[GGA-PBEsol] monoclinic Sn4Ge3Si5 in Cm: length of lattice vector a = 10.15 Å, cell parameter along the b axis = 4.134 Å, unit-cell parameter c = 16.04 Å, mass density = 4.333 g/cm³, mean distance to the closest neighbouring atom = 2.470 Å, angle β between the conventional lattice vectors a and c = 108.4 °
[GGA-PBEsol] tetragonal Hf2RuNi in P4/mmm: length of lattice vector a = 3.166 Å, unit-cell parameter c = 6.371 Å, mass density = 13.43 g/cm³, mean distance to the closest neighbouring atom = 2.740 Å
[GGA-PBEsol] rhombohedral magnesium silicon arsenide in R-3m, +2% biaxial strain in the (0001) plane: length of lattice vector a = 3.699 Å, unit-cell parameter c = 19.37 Å, mass density = 4.391 g/cm³, mean distance to the closest neighbouring atom = 2.618 Å, shortest bond length from Mg to its first coordination sphere = 2.809 Å, distance from magnesium to the furthest atom in its first coordination sphere = 2.809 Å
[PBE+U] orthorhombic Eu2Ni5Cu5 in Pmmm: length of lattice vector a = 3.990 Å, cell parameter along the b axis = 5.075 Å, unit-cell parameter c = 8.842 Å
[GGA-PBEsol] tetragonal YNi2Si2 in I4/mmm, at 8 GPa: length of lattice vector a = 3.857 Å, unit-cell parameter c = 9.319 Å, mass density = 6.286 g/cm³, mean distance to the closest neighbouring atom = 2.392 Å, shortest bond length from Si to its first coordination sphere = 2.248 Å, distance from silicon to the furthest atom in its first coordination sphere = 2.351 Å; vs experiment: YNi2Si2 (I4/mmm) at ambient pressure: a = 3.959, c = 9.55 Å (diffraction)
[PBE+U] monoclinic CsCoV2O7 in P2/c: length of lattice vector a = 9.161 Å, cell parameter along the b axis = 4.808 Å, unit-cell parameter c = 6.897 Å, angle β between the conventional lattice vectors a and c = 100.6 °
[GGA-PBE] rhombohedral InGaO3 in R32, -0.5% biaxial strain in the (11-20) plane: length of lattice vector a = 5.331 Å, unit-cell parameter c = 14.05 Å, mass density = 6.669 g/cm³, mean distance to the closest neighbouring atom = 2.050 Å, shortest bond length from Ga to its first coordination sphere = 1.997 Å, distance from gallium to the furthest atom in its first coordination sphere = 2.103 Å
[PBE+D3(BJ)] rhombohedral BiSbSeTe2 in R3m: length of lattice vector a = 4.243 Å, unit-cell parameter c = 29.51 Å, mass density = 7.197 g/cm³, mean distance to the closest neighbouring atom = 3.018 Å, shortest bond length from Bi to its first coordination sphere = 3.045 Å, distance from bismuth to the furthest atom in its first coordination sphere = 3.070 Å
[r²SCAN] luzonite-type AlGa3As4: length of lattice vector a = 5.670 Å, mass density = 4.881 g/cm³, mean distance to the closest neighbouring atom = 2.454 Å
[GGA-PBEsol] monoclinic Sn2Ge3Se2Te3 in Cm, -3% biaxial strain in the (001) plane: length of lattice vector a = 21.32 Å, cell parameter along the b axis = 4.053 Å, unit-cell parameter c = 6.012 Å, mass density = 6.480 g/cm³, mean distance to the closest neighbouring atom = 2.771 Å, shortest bond length from Sn to its first coordination sphere = 2.835 Å
[GGA-PBE] WMo2CoB3 in Cmcm: length of lattice vector a = 3.173 Å, cell parameter along the b axis = 8.463 Å, unit-cell parameter c = 10.77 Å
[GGA-PBEsol] tetragonal Ba2TiSnO6 in P4/mmm, +3% biaxial strain in the (110) plane: length of lattice vector a = 5.768 Å, unit-cell parameter c = 4.195 Å, mass density = 6.400 g/cm³, mean distance to the closest neighbouring atom = 2.187 Å, shortest bond length from Sn to its first coordination sphere = 2.048 Å, distance from tin to the furthest atom in its first coordination sphere = 2.143 Å